DFT results

When Cl$_{6}$CrK$_{3}$Na (space group No. 166) (at 4 GPa) is calculated with r²SCAN, the change in volume is -14.94 %.

We ran GGA-PBE on CuO$_{6}$Sr$_{2}$W (space group No. 87) (at 10 GPa) and found that its density of states within about 0.2 eV of the Fermi level is 0.130 states/eV per atom, its spin polarisation near the Fermi level is -92.71 % and its largest spin moment on one atom is 0.625 μB. Measurements on CuO6Sr2W (I4/m) find an ordered moment of 0.57 μB (for Cu, at 3 K, by neutron diffraction, on a powder).

When ordered Sb$_{2}$S$_{1.5}$Se$_{1.5}$ (space group No. 6) (+1% uniaxial strain along [010]) is calculated with r2SCAN+D3(BJ), the volume is 26 Å³/atom.

We ran GGA-PBE on AsCuTe$_{2}$ (space group No. 160) (at 4 GPa) and found that its density of states within about 0.2 eV of the Fermi level is 0.545 states/eV per atom and its mean Fermi velocity is 6.995 10⁵ m/s.

We ran PET-MAD-S 1.6 (machine-learned potential) on C$_{2}$Ca$_{3}$Ge$_{2}$Hf$_{3}$ (space group No. 115) and found that its elastic constant C44 is 50.76 GPa, its Poisson's ratio (Hill average) is 0.231, its longitudinal speed of sound in a polycrystal is 4.999 km/s, its transverse speed of sound in a polycrystal is 2.958 km/s and its elastic Debye temperature is 362.5 K.

When AlGaMgSe$_{4}$ (space group No. 82) (at 4 GPa) is calculated with GGA-PBEsol, the volume is 23 Å³/atom.

When bunsenite (NiO) (+2.4% biaxial strain in the (001) plane, other dimensions held) is calculated with GGA-PBE (remark: not the ground state; doubtful), the net magnetic moment is 0.0 μB/atom.

When Fe$_{5}$Ni$_{3}$Pt$_{2}$ (space group No. 123) (-1% biaxial strain in the (001) plane) is calculated with GGA-PBEsol, the lattice constant a is 2.566 Å, the lattice constant c is 17.93 Å, the density is 11.89 g/cm³, the mean distance to the nearest neighbour is 2.508 Å, the shortest distance from Pt to its first shell of neighbours is 2.566 Å and the longest distance from Pt to its first shell of neighbours is 2.657 Å.

We ran PET-MAD-S 1.6 (machine-learned potential) on MgO2 (space group Pa-3) (+1% biaxial strain in the (110) plane) and found that its volume is 10 Å³/atom.

We ran rigid-ion Morse (force field) on Ni$_{3}$O$_{4}$Zn (space group No. 166) (+2% biaxial strain in the (0001) plane, other dimensions held) and found that its energy relative to the unstrained cell is 9.987 meV/atom and its mean in-plane stress, positive in tension is 8.309 GPa.

When HfO$_{2}$ (space group No. 61) is calculated with GGA-PBE, the volume is 12 Å³/atom. In experiments on it, the volume is 11.04 Å³/atom (diffraction).

We ran GGA-PBE on CuO$_{4}$S (space group No. 31) (remark: doubtful: it includes the strain energy of another functional's geometry) and found that its formation energy is -0.9 eV/atom. As measured, CuO4S (Pnma) has a formation enthalpy of -184 kcal/mol, or -1.3298 eV/atom (298 K, anhydrous crystalline).

We ran WC on a nanosheet of Hf$_{2}$Se$_{8}$TaZr (-0.5% uniaxial strain in its plane, at right angles to a shortest lattice vector) and found that its work function is 5.1 eV.

We ran MACE-MPA-0 (machine-learned potential) on BiO$_{6}$Pb$_{2}$Ta (space group No. 148) and found that its volume is 16 Å³/atom.

When LiInTe2 (space group R3m) (+2% biaxial strain in the (0001) plane) is calculated with optB88-vdW (remark: doubtful: it includes the strain energy of another functional's geometry), the energy relative to the unstrained cell is -1.386 meV/atom.

When ordered Sc$_{0.5}$In$_{0.5}$N (space group No. 166) is calculated with GGA-PBEsol, the volume is 12 Å³/atom.

When Al4PAs2Sb (space group Pm) is calculated with LAK (remark: doubtful), the mean electron effective mass is 0.30 m_e.

We ran r²SCAN on HfO$_{4}$Si (space group No. 216) and found that its theoretical band gap is 5.3 eV. In experiments on HfO4Si (amorphous), the band gap is 6.0 eV.

When Nb$_{2}$P$_{3}$Ta (space group No. 43) is calculated with GGA-PBEsol, the lattice constant a is 4.690 Å, the lattice constant b is 14.07 Å, the lattice constant c is 11.28 Å, the density is 8.203 g/cm³, the mean distance to the nearest neighbour is 2.515 Å and the shortest distance from P to its first shell of neighbours is 2.514 Å.

When BaTiNi2Sb2 (space group R3m) (-1% uniaxial strain along [0001]) is calculated with GGA-PBE, the density of states within about 0.2 eV of the Fermi level is 0.393 states/eV per atom.

When NbSi$_{4}$Ti (space group No. 38) (on the lattice of HfTiSi4) is calculated with DFT-LDA, the density of states within about 0.2 eV of the Fermi level is 0.440 states/eV per atom.

When Sc2YAlN4 (space group C2/m) is calculated with revPBE, the hole mass (harmonic mean over directions) is 0.406 m_e.

When simple cubic Sn is calculated with PET-OMat-S (machine-learned potential), the volume is 29 Å³/atom. In experiments on Sn (I41/amd), the volume is 27.05 Å³/atom (diffraction).

We ran PET-OMat-S (machine-learned potential) on ordered Ba$_{0.5}$Sr$_{0.5}$In$_{2}$Sb$_{2}$ (space group No. 164) and found that its elastic constant C44 is 18.91 GPa.

We ran PBE+D3(BJ) on ordered AlSe$_{0.5}$S$_{0.5}$ (space group No. 187) and found that its static dielectric constant is 8.

We ran GGA-PBEsol on Al$_{4}$Pt$_{3}$ (space group No. 12) and found that its mean distance from the Pt site to its first shell of neighbours is 2.669 Å.

When Ca$_{2}$O$_{6}$RhV (space group No. 123) is calculated with GGA-PBE, the volume is 12 Å³/atom.

We ran GW (G₀W₀@PBE) on ordered Sn$_{0.125}$Si$_{0.875}$ (space group No. 215) and found that its theoretical band gap is 0.6 eV.

We ran GGA-PBEsol on NiAs-type MnSe (space group P63/mmc) (+2% biaxial strain in the (0001) plane, other dimensions held) and found that its net magnetic moment is 0.0 μB/atom.

When MoReS$_{3}$Te (space group No. 156) is calculated with GGA-PBE (remark: doubtful: it includes the strain energy of another functional's geometry), the formation energy is -0.4 eV/atom.

When HO$_{2}$Tl (space group No. 205) is calculated with PET-OMat-S+D3(BJ) (machine-learned potential), the bulk modulus is 121 GPa.

When GeSb$_{2}$Se$_{2}$Te$_{2}$ (space group No. 160) (-1.6% biaxial strain in the (0001) plane) is calculated with rev-vdW-DF2, the strain normal to the (0001) plane is 1.855 %.